Computed values

stannite Cu2ZnSnSe4
functional: PBEsol
formation energy from the elements: -0.36 eV per atom
measured: Cu2ZnSnSe4 (I-4): formation enthalpy = -392 kJ/mol (calorimetry of direct synthesis from the elements)

CsKBr2 (space group R-3m), at 3 GPa
functional: r2SCAN+SOC
volume: 36.1 Å³ per atom

orthorhombic AgCu2PS4 (space group Pmn21), (001) biaxial strain, ε = -0.8%
functional: PBEsol+D3
volume: 17.3 Å³ per atom

GaAl4N2P3 (space group I-4m2), -1.6% biaxial strain in the (001) plane
functional: HISS+SOC
theoretical energy band gap: 0.78 eV

Hf3ZrC2N2 (space group P4mm), on the lattice of Hf3TiC2N2
functional: PBEsol
bulk resistivity at room temperature: 10.7 μΩ·cm

VRuO4 (space group Cmmm)
functional: PBEsol
theoretical energy band gap: 0.00 eV

cubic SrMgAlNbO6 (space group F-43m)
functional: PBEsol
maximum phonon frequency at Γ (simulation cell): 886.3 cm^-1
median optical excitation energy: 7.766 eV

cubic Fe-Co-Pb compound FeCo2Pb (space group Fm-3m), in the unit cell of FeCo2Ge
functional: r2SCAN
average distance from each atom to its closest neighbor: 2.469 Å
Pb-site bond length averaged over the 8 nearest neighbours: 2.469 Å

monoclinic InGa2NSb2 (space group Cm)
functional: PET-OMat-S (machine-learned potential)
volume: 24.1 Å³ per atom

orthorhombic manganese sulfide (MnS) (space group Cmc21)
functional: MN15-L
net magnetization: 0.00 μ_B/atom

tetragonal Cs2SeI4 (space group I4/mmm), in the unit cell of Cs2TeI4
functional: HSE06
theoretical energy band gap: 2.59 eV

hexagonal V4InGeN2 (space group P-6m2)
functional: PBEsol
volume: 12.1 Å³ per atom

KTaF6 (space group R-3m)
functional: SevenNet-l3i5 (machine-learned potential)
formation energy from the elements: -3.31 eV per atom

monoclinic InGa2BSb3P (space group Cm), in the unit cell of InGa2BAs3P
functional: PBEsol
lowest q = 0 optical phonon frequency ν_opt (minus sign if imaginary): -59.84 cm^-1

rhombohedral lithium scandium tin oxide (LiScSn2O6) (space group R3)
functional: r2SCAN+rVV10
volume: 11.4 Å³ per atom

monoclinic Zn2SnTe2Se2 (space group P2)
functional: PBEsol
volume: 27.9 Å³ per atom

tetragonal Pd8TeS (space group P-4)
functional: optB88-vdW
DOS near EF (about ±0.4 eV): 0.553 states/eV per atom

BaBeSbH (space group P3m1)
functional: AM05
remark: without LO-TO splitting
highest-frequency Γ mode without LO–TO splitting: 1462 cm^-1

tetragonal barium cobalt gold nitride (Ba2CoAuN) (space group P4/mmm), at 1.5 GPa
functional: PET-OMat-S (machine-learned potential)
volume: 23.6 Å³ per atom

ZrRu2Si2 (space group I4/mmm)
functional: PBEsol
remark: without LO-TO splitting
highest-frequency Γ mode without LO–TO splitting: 492 cm^-1

monoclinic Fr2Rb4IBr5 (space group C2/m)
functional: r2SCAN
mean clamped-ion dielectric constant: 2.502
static refractive index n(0) averaged over directions: 1.582

Nb6VAl (space group Cmmm)
functional: PET-MAD-S 1.6 (machine-learned potential)
Hill-averaged shear modulus GH: 49.03 GPa
modulus of elasticity (Hill average): 131.4 GPa
Hill-averaged Poisson ratio: 0.341
longitudinal wave velocity of the polycrystalline aggregate: 5.157 km s⁻¹
shear sound speed (polycrystalline): 2.536 km s⁻¹
ΘD (elastic): 327.8 K

trigonal zirconium platinum sulfide (Zr2PtS6) (space group P-3m1), +1% strain applied along the [1-100] axis
functional: HSE06+D3
volume: 21.7 Å³ per atom

tetragonal Ti-Pt-Pd compound TiPt6Pd (space group P4/mmm), (001) biaxial strain, ε = +2%
functional: r2SCAN
lowest q = 0 optical phonon frequency ν_opt (minus sign if imaginary): 86.82 cm^-1